r²SCAN+rVV10 gives Mg<sub>3</sub>Pd<sub>3</sub>P<sub>4</sub> in P-43m (remark: doubtful: it includes the strain energy of another functional's geometry) an E<sub>form</sub> of -0.39 eV per atom. OFR2 gives Pt<sub>3</sub>NiGe<sub>4</sub> in Pm (remark: doubtful: it includes the strain energy of another functional's geometry) an E<sub>form</sub> of -0.42 eV per atom. MACE-MPA-0 (machine-learned potential) gives UAs (uranium monoarsenide) in P6<sub>3</sub>/mmc an atomic volume of 30.4 Å³/atom. In the lab, UAs (Fm-3m) shows a volume of 23.96 Å³/atom (diffraction). WC gives Co<sub>4</sub>Si in I4/m (spins parallel) a maximum spin magnetic moment on a single atom of 1.077 Bohr magnetons. PBEsol+DMFT gives Hf<sub>2</sub>FeCo<sub>6</sub> in C2/m a computed band gap E<sub>g</sub> of 0.00 eV. r2SCAN predicts that AlPO<sub>4</sub> (aluminum orthophosphate) in P6<sub>4</sub>22 (-1% biaxial strain in the (0001) plane) has an atomic volume of 14.1 Å³/atom. Measurements on unstrained AlPO4 (P3221) find a volume of 12.88 Å³/atom (298 K, diffraction). r2SCAN gives MnAl6Si2 in P-62m an E<sub>form</sub> of 0.03 eV per atom. HSE06 gives PbTiAs<sub>2</sub>O<sub>8</sub> in C2/m (+4.5% biaxial strain in the (010) plane, other dimensions held) a computed minimum direct energy gap of 4.226 eV, a strain energy per atom of 19.16 meV per atom and a mean in-plane stress (negative in compression) of 4.771 GPa. HSE06 gives MnMoAs<sub>2</sub> in Pmn2<sub>1</sub> (spins parallel) a maximum spin magnetic moment on a single atom of 3.592 Bohr magnetons. BEEF-vdW predicts that Co2Cu2NiAg in Amm2 (remark: doubtful: it includes the strain energy of another functional's geometry) has an E<sub>form</sub> of 0.31 eV per atom. rMS-RPBEl gives La<sub>2</sub>Pd<sub>4</sub>Al<sub>3</sub>Si in P-4m2 (+1.6% biaxial strain in the (100) plane) an atomic volume of 19.7 Å³/atom. PBEsol gives Mn3Al5 in Cmmm (-0.75% biaxial strain in the (001) plane) a computed band gap E<sub>g</sub> of 0.00 eV. SevenNet-0 (machine-learned potential) gives TaPd in R-3m an atomic volume of 16.7 Å³/atom. r2SCAN predicts that Ca<sub>2</sub>In<sub>3</sub>MnS<sub>8</sub> in R-3m has a density of states within about 0.4 eV of the Fermi energy of 0.155 states/eV per atom, a near-E<sub>F</sub> spin polarization of 99.69 % and a maximum spin magnetic moment on a single atom of 3.977 Bohr magnetons. r²SCAN+rVV10 predicts that Zr<sub>2</sub>WTiTe<sub>8</sub> in C2/m (-3% biaxial strain in the (100) plane) has a cell length a of 13.83 Å, a unit-cell edge length b of 7.408 Å, a c-axis lattice parameter of 6.395 Å, a ρ of 7.274 g/cm^3, a mean nearest-neighbour distance of 2.781 Å and a smallest first-neighbour distance of zirconium of 2.839 Å. r2SCAN gives HfGeO4 in Cmmm (-2.4% biaxial strain in the (100) plane) a median photon energy of the optical transitions of 10.65 eV, a strain energy per atom of 23.65 meV per atom and a mean in-plane stress (negative in compression) of -14.88 GPa. PET-OMat-S (machine-learned potential) gives TaWCr<sub>2</sub>C<sub>4</sub> in C2/m a G<sub>VRH</sub> of 139.3 GPa, a polycrystalline Young's modulus (Hill) of 350.8 GPa, a polycrystalline Poisson's ratio ν (Hill average) of 0.260, a longitudinal sound velocity v<sub>l</sub> (polycrystalline) of 6.290 km s⁻¹, an aggregate shear-wave velocity V<sub>S</sub> of 3.584 km s⁻¹ and a Debye temperature derived from elastic moduli of 552.4 K. MACE-MPA-0 (machine-learned potential) gives Zn<sub>4</sub>ScAlO<sub>7</sub> in P6<sub>3</sub>/mmc a G<sub>VRH</sub> of 55.56 GPa, a polycrystalline Young's modulus (Hill) of 148.9 GPa, an elastic constant C<sub>11</sub> of 237.6 GPa, an elastic constant C<sub>12</sub> of 122.5 GPa, an elastic constant C<sub>13</sub> of 102.7 GPa and an elastic constant C<sub>33</sub> of 260.6 GPa. r²SCAN+rVV10 predicts that In<sub>2</sub>Ga<sub>2</sub>Bi<sub>2</sub>AsSb in C2 has a density of states within about 0.2 eV of the Fermi energy of 0.036 states/eV per atom. PBEsol predicts that Zn<sub>2</sub>SnPbAs<sub>2</sub>Sb<sub>2</sub> in Ama2 has an atomic volume of 28.6 Å³/atom. HSE06 predicts that La2Ni3Pd4 in Fmmm has a density of states within about 0.2 eV of the Fermi energy of 0.333 states/eV per atom. HSE06 gives Ti<sub>3</sub>GaC in Pm-3m (-1.5% biaxial strain in the (001) plane) a density of states within about 0.2 eV of the Fermi energy of 0.436 states/eV per atom, a strain energy per atom of 8.419 meV per atom and a mean in-plane stress (negative in compression) of -6.582 GPa. BLYP gives Mg<sub>4</sub>ScSe<sub>5</sub> in I4/mmm a density of states within about 0.2 eV of the Fermi energy of 0.261 states/eV per atom. r²SCAN+rVV10 predicts that Tl<sub>3</sub>MnCl<sub>5</sub> in I4/mcm has an E<sub>form</sub> of -1.38 eV per atom.